Simulation summary

Calculations on Ni2Se (space group Cmcm, orthorhombic) with LDA (remark: without LO-TO splitting) yield a top optical phonon of 314 cm⁻¹.
With PET-OMAD-S+D3(BJ) (machine-learned potential), we obtain for HfSSe (space group P3m1, trigonal) (-2% biaxial strain parallel to (0001)) (remark: without LO-TO splitting) a top optical phonon of 336 cm⁻¹.
With PBEsol, we obtain for GaCuPdBa (space group R3m, rhombohedral) (biaxially strained by +3% in the (0001) plane, cell otherwise fixed) (remark: without LO-TO splitting) a top optical phonon of 175 cm⁻¹.
With PBEsol, we obtain for Bi2CdTe2Se2 (space group C2, monoclinic) (remark: without LO-TO splitting) a top optical phonon of 138 cm⁻¹.
Calculations on cubic perovskite MoBaO3 (space group Pm-3m, cubic) (-1% [111] uniaxial strain) with HSE12s+SOC (remark: without LO-TO splitting) yield a top optical phonon of 557 cm⁻¹.
With PBEsol, we obtain for ZrScInAl (space group I4/mmm) (remark: without LO-TO splitting) a top optical phonon of 300 cm⁻¹.
With PET-OMAD-S (machine-learned potential), we obtain for Hg3Zn2SeTe4 (space group R3m) (remark: without LO-TO splitting) a top optical phonon of 189 cm⁻¹.
Calculations on Li4CuNCl2 (space group Immm) with r2SCAN (remark: without LO-TO splitting) yield a top optical phonon of 799 cm⁻¹.
Calculations on laitakarite (Bi4Se3) (+2% biaxial strain parallel to (0001)) with rVV10 (remark: without LO-TO splitting) yield a top optical phonon of 146 cm⁻¹.
With r2SCAN, we obtain for Zn7S3Te4 (space group Imm2, orthorhombic) (remark: without LO-TO splitting) a top optical phonon of 322 cm⁻¹.
Calculations on Zn6Cd2S5Se3 (space group P3m1, trigonal) with r2SCAN (remark: without LO-TO splitting) yield a top optical phonon of 339 cm⁻¹.
Calculations on AlInB2P4 (space group Pmm2, orthorhombic) (under an applied pressure of 5 GPa) with PBEsol (remark: without LO-TO splitting) yield a top optical phonon of 678 cm⁻¹.
With LDA, we obtain for Li2K2SeTe (space group P4mm, tetragonal) (-2.4% [110] uniaxial strain) (remark: without LO-TO splitting) a top optical phonon of 368 cm⁻¹.
With r2SCAN+rVV10, we obtain for r-boron nitride (space group R3m, rhombohedral) (under an applied pressure of 1.5 GPa) (remark: without LO-TO splitting) a top optical phonon of 1371 cm⁻¹. In experiments on BN (rhombohedral, ABC stacking, R3m) at ambient pressure, the highest zone-centre phonon is 1366 cm⁻¹ (powder, Raman spectroscopy).
Calculations on SnAg2BeTe4 (space group I-42m, tetragonal) with PET-OMat-S (machine-learned potential) (remark: without LO-TO splitting) yield a top optical phonon of 433 cm⁻¹.
Calculations on PtNi2 (space group Cmcm) with PET-OMat-S (machine-learned potential) (remark: without LO-TO splitting) yield a top optical phonon of 243 cm⁻¹.
With HISS, we obtain for RbBrF2 (space group R-3m, rhombohedral) (remark: without LO-TO splitting) a top optical phonon of 494 cm⁻¹.
Calculations on Pt2PdFe (space group P4/mmm, tetragonal) with r2SCAN (remark: without LO-TO splitting) yield a top optical phonon of 215 cm⁻¹.
Calculations on EuMg2As2 (space group P-3m1, trigonal) with PET-OMat-S (machine-learned potential) (remark: without LO-TO splitting) yield a top optical phonon of 262 cm⁻¹.
With SevenNet-0 (machine-learned potential), we obtain for Sc3Se2S (space group Immm) (remark: without LO-TO splitting) a top optical phonon of 262 cm⁻¹.
With PBEsol+D3(BJ), we obtain for CaO4Br2 (space group Ccce) (on the lattice of SrO4Br2) (remark: doubtful: it relaxed to a cell whose proportions differ from the given one's by over 8%; without LO-TO splitting) a top optical phonon of 678 cm⁻¹.
With PBEsol, we obtain for TiPdNiGa (space group F-43m) (remark: without LO-TO splitting) a top optical phonon of 227 cm⁻¹.
Calculations on ZnIr2V (space group P4/mmm, tetragonal) (biaxially strained by +2% in the (001) plane, cell otherwise fixed) with HSE06 (remark: without LO-TO splitting) yield a top optical phonon of 287 cm⁻¹.
With MACE-MPA-0 (machine-learned potential), we obtain for Ta2SrSi2C (space group P4/mmm, tetragonal) (remark: without LO-TO splitting) a top optical phonon of 393 cm⁻¹.